Computed values

Compound, Symmetry, Case, Theory, Remark, Result, experimental value
WN (tungsten mononitride), P6_3mc, -, revPBE, doubtful: it includes the strain energy of another functional's geometry, formation energy from the elements 0.0 eV per atom, "WN (δ, WC-type, P-6m2): formation enthalpy -24.5 kJ/mol, or -0.127 eV/atom (298 K)"
CaSrNa5P3, I-4m2, -, revPBE+D3(BJ), doubtful: it includes the strain energy of another functional's geometry, formation energy from the elements -0.5 eV per atom, -
BAs (boron arsenide), -, isolated sheet, GGA-PBE, -, electron affinity (EA) 4.2 eV, -
B2CoNi, P4/mmm, -, GGA-PBE, -, density of states within about 0.2 eV of the Fermi energy 0.454 states/eV per atom; ⟨v_F⟩ 4.222 10⁵ m/s; electron spin polarization in an energy window around E_F 18.27 %; largest local spin magnetic moment μ_spin 0.574 μB; orientationally averaged unscreened plasma frequency 6.168 eV; unscreened plasma energy in the basal plane 6.506 eV, -
HfSi3O8, P3, at 1.5 GPa, r2SCAN meta-GGA, -, "lattice parameter along the a axis 5.132 angstrom; c 9.090 angstrom; density 3.129 g/cm3; average nearest-neighbor distance ⟨d_NN⟩ 1.635 angstrom; ⟨d_NN⟩ (Hf site, 4-fold coordination) 1.925 angstrom", -
LiTaO3 (lithium tantalate), Cmcm, -, optB88-vdW, -, V/N 14 Å³/atom, "LiTaO3 (R3c): volume 10.57 Å³/atom (293 K, diffraction)"
Fe4MnV, P-6m2, -, MACE-MPA-0 (machine-learned potential), -, V/N 12 Å³/atom, -
wurtzite aluminum antimonide, -, -, GGA-PBE, without LO-TO splitting, ω_max(Γ) 311 cm⁻¹, AlSb (F-43m): highest zone-centre phonon 319 cm⁻¹ (infrared reststrahlen reflectivity)